First-principles data

monoclinic Cd3STe2 (space group Cm) by PBE → calculated direct gap Eg,dir 0.271 eV
trigonal CsAu3Se2 (space group P-3m1) by HSE06@PBE → calculated direct gap Eg,dir 2.546 eV
rhombohedral RbSbF6 (space group R-3) by r²SCAN → calculated direct gap Eg,dir 6.283 eV
trigonal InGa3Se3S (space group P3m1), (0001) plane strained biaxially by -2.4%, remaining dimensions unchanged by HSE06@PBE → calculated direct gap Eg,dir 1.890 eV
monoclinic KAuH2O2 (space group Pm), constrained to the KAgH2O2 lattice by PBEsol (remark: doubtful: the gap is so narrow that the bands may be crossed or inverted) → calculated direct gap Eg,dir 0.818 eV
LaLuO3 (space group P3m1), +1.2% biaxial strain in the (0001) plane by HSE06@PBE → calculated direct gap Eg,dir 5.991 eV [observed: unstrained LaLuO3 (perovskite, Pnma): optical gap = 5.6 eV]
WMoSe4, sheet, +1.6% biaxial strain in its plane by GFN1-xTB (tight binding) → calculated direct gap Eg,dir 1.446 eV
NaCl-type SnTe by r²SCAN (remark: doubtful: the gap is so narrow that the bands may be crossed or inverted) → calculated direct gap Eg,dir 0.140 eV [observed: band gap = 0.3 eV (rock-salt, 0 K, direct)]
orthorhombic In3Al3AsSb5 (space group Pmm2), under biaxial strain of +2% in the (001) plane by PBEsol → calculated direct gap Eg,dir 0.338 eV
perovskite KMgF3 (space group Pm-3m), +3% uniaxial strain along [110], other dimensions held by HSE06@PBE → calculated direct gap Eg,dir 9.531 eV
BeZn3Te4 (space group Cm), +2% uniaxial strain along [001] by PBE0@PBE → calculated direct gap Eg,dir 3.038 eV
rhombohedral ZnZrI6 (space group R3), shear strain of +1.5% between the [11-20] and [1-100] directions by HSE06@PBE → calculated direct gap Eg,dir 2.538 eV
orthorhombic Al3B5N8 (space group Imm2) by PBEsol → calculated direct gap Eg,dir 1.571 eV
rhombohedral CaPbF4 (space group R-3m) by PBEsol → calculated direct gap Eg,dir 4.866 eV
spinel MgAl2S4 by PBEsol → calculated direct gap Eg,dir 2.464 eV [observed: MgAl2S4 (Pnma): optical gap = 4.33 eV (at 13 K, by optical absorption, on a single crystal)]
CaTiO3 (space group P4mm), on the lattice of PbTiO3 by GW (G₀W₀@PBE) → calculated direct gap Eg,dir 4.736 eV [observed: unstrained CaTiO3 (orthorhombic perovskite, Pnma): smallest direct gap = 3.5 eV (Gamma-Gamma, approximate)]
cubic BAs (space group F-43m) by GW (G₀W₀@PBE) → calculated direct gap Eg,dir 4.100 eV [observed: smallest direct gap = 4.12 eV (298 K, ellipsometry)]
monoclinic ZrTi3O8 (space group P2/m) by GW (G₀W₀@PBE) → calculated direct gap Eg,dir 3.512 eV
half-Heusler HfNiSn (space group F-43m), -4.5% uniaxial strain along [111] by optB88-vdW (remark: doubtful: the gap is so narrow that the bands may be crossed or inverted) → calculated direct gap Eg,dir 0.883 eV
TaMo2ReS8 (space group Pmm2) by HSE06@PBE → calculated direct gap Eg,dir 1.903 eV
monoclinic In2GaP3 (space group Cm) by LDA → calculated direct gap Eg,dir 0.719 eV
orthorhombic PbZrO3 (space group Amm2), ε_[010] = -2%, uniaxial by r²SCAN → calculated direct gap Eg,dir 3.338 eV
wurtzite ZnSe (space group P63mc) by HSE06@PBE → calculated direct gap Eg,dir 2.409 eV [observed: band gap = 2.8 eV (wurtzite, 0 K, direct)]
wurtzite CuI (space group P63mc) by rSCAN → calculated direct gap Eg,dir 1.766 eV [observed: CuI (F-43m): band gap = 3.1 eV (approximate value)]
ilmenite NaNbO3, ε_[11-20] = -2%, uniaxial by PBE → calculated direct gap Eg,dir 4.027 eV [observed: unstrained NaNbO3 (Pbcm): smallest direct gap = 4.45 eV (295 K, spectroscopic ellipsometry)]
hexagonal CdTe by HSE06@PBE → calculated direct gap Eg,dir 1.482 eV [observed: CdTe (P63mc): band gap = 1.47 eV (film, UV-Vis absorption)]
trigonal Al3P2As (space group P3m1), ε_[0001] = +1%, uniaxial by HSE06@PBE → calculated direct gap Eg,dir 2.603 eV
TlI, atomically thin sheet, +3% in-plane biaxial strain by LAK → calculated direct gap Eg,dir 3.275 eV
hexagonal RbPb2PBr2 (space group P-6m2), (0001) plane strained biaxially by +2%, remaining dimensions unchanged by r²SCAN → calculated direct gap Eg,dir 0.455 eV
HfSiO4 (space group Fmmm), +2.4% biaxial strain in the (100) plane, other dimensions held by LDA → calculated direct gap Eg,dir 4.268 eV
InSbSTe2, atomically thin sheet by HSEsol → calculated direct gap Eg,dir 1.078 eV
orthorhombic GeSi3O8 (space group Immm), under biaxial strain of +3% in the (010) plane by HSE06@PBE → calculated direct gap Eg,dir 4.907 eV